| Compound | Space group | Case | Method | Volume [Å³ per atom] | expt. |
|---|---|---|---|---|---|
| Tl₃PS₄ | P2₁, #4 | no spin | r2SCAN+rVV10 | 26.9 | Tl3PS4 (Pnma): volume = 26.53 Å³/atom (diffraction) |
| NaCo2Ge2 | I4/mmm | - | r²SCAN | 15.4 | - |
| Ta₂Ba₄O₉ | P321, #150 | no spin | r²SCAN | 16.7 | Ta2Ba4O9 (P63/m): volume = 17.83 Å³/atom (diffraction) |
| NiCoMnAs | P4/nmm, #129 | - | r²SCAN | 12.2 | - |
| IrNiEu | Cmcm, #63 | - | r²SCAN | 17.1 | - |
| ordered Cd₀.₅Zn₀.₅Cl₂ | Cmcm, #63 | - | r2SCAN+rVV10 | 23.9 | - |
| SiI₃F₅ | Cm, #8 | - | r2SCAN+D4 | 25.7 | - |
| NiMnTeO6 | P42nm | - | r2SCAN+U | 10.3 | - |
| Ta₃C₃SeCl | R3̄m, #166 | - | r2SCAN+rVV10 | 15.2 | - |
| Na₃MgO₅P | Pna2₁, #33 | - | r²SCAN | 13.1 | - |
| RbTlF4 | P21/c | - | r²SCAN | 17.9 | - |
| Al₃Co₅Ti₃ | P3m1, #156 | - | GGA-PBE | 13.1 | - |
| Mn₄H₇ | P4̄3m, #215 | - | r²SCAN | 6.7 | - |
| KNaBa2F6 | P21/m | - | r²SCAN | 19.4 | - |
| PbSmCs | P4/nmm, #129 | - | r²SCAN | 46.8 | - |
| AuAsTe | Pca2₁, #29 | - | optB88-vdW | 26.6 | - |
| Al₄Ni₂Co | P4/mmm, #123 | - | r²SCAN | 13.0 | - |
| LiMnRhO4 | Imma | - | r²SCAN | 10.2 | - |
| Rh₇Yb₄As₆ | Im3̄m, #229 | - | r²SCAN | 17.0 | volume = 16.54 Å³/atom (diffraction) |
| 2H-TaLiS₂ | - | - | BEEF-vdW | 15.8 | - |
| Rb2Ni3O4 | Fddd | - | r2SCAN+rVV10 | 15.1 | - |
| VTaLaSrO₆ | Pc, #7 | - | r²SCAN | 12.8 | - |
| Ni₃KTeO₈ | R3̄, #148 | - | r2SCAN+U | 14.7 | - |
| Hf2SbS5Br | Pc | - | GGA-PBE | 36.3 | - |